{"formula": "rock-salt silver chloride", "case": "at 2 GPa", "xc": "GFN1-xTB (tight binding)", "remark": "doubtful", "orientationally averaged effective hole mass (harmonic average) [m0]": 0.904}
{"formula": "ruthenium diselenide", "sg": "Pnnm", "xc": "PET-OMat-S+D3(BJ) (machine-learned potential)", "atomic volume [Å³/atom]": 18.2, "observed": "RuSe2 (Pa-3): volume = 17.41 Å³/atom (diffraction)"}